Computed values

| Compound | Space group | expt. | Theory | Volume per atom [A^3/atom] |
|---|---|---|---|---|
| monoclinic CsAuClF2 | C2/m | - | r²SCAN+rVV10 | 25.1 |
| trigonal LiHfSe2 | P3m1 | - | r²SCAN | 21.6 |
| Li2TcCl6 | Cmmm | - | r²SCAN+rVV10 | 21.4 |
| cubic LiBF4 | P-43m | LiBF4 (P3121): volume = 12.67 Å³/atom (200 K, diffraction) | GGA-PBE | 10.4 |
| orthorhombic Tl2FeCl5 | Cmcm | - | r²SCAN+U+rVV10 | 28.4 |
| triclinic LiB4F13 | P1 | - | r²SCAN | 11.7 |
| hexagonal LiLaPtSn | P6_3mc | - | GGA-PBE | 22.5 |
| tetragonal Li2PbGeO4 | I-42m | - | r²SCAN | 12.1 |
| Cs3PdH5 | P4/mbm | - | r²SCAN | 23.3 |
| BaCdF4 | Cmc21 | - | r²SCAN0 | 16.9 |
| hexagonal BaSiF6 | P6_3mc | BaSiF6 (R-3m): volume = 13.08 Å³/atom (diffraction) | r²SCAN | 14.8 |
| NaNiSe2 | R-3m | - | r²SCAN+rVV10 | 19.3 |
| cubic Zn4Al6S13 | I-43m | - | r²SCANh | 22.9 |
| hexagonal NaZn4Sb3 | P-6m2 | NaZn4Sb3 (P63/mmc): volume = 24.94 Å³/atom (295 K, diffraction) | r²SCAN | 25.1 |
| rhombohedral Co3TeO6 | R3 | Co3TeO6 (C2/c): volume = 11.28 Å³/atom (292 K, diffraction) | r²SCAN | 10.7 |
| Bi2O2S | Cmce | - | r²SCAN+D4 | 17.7 |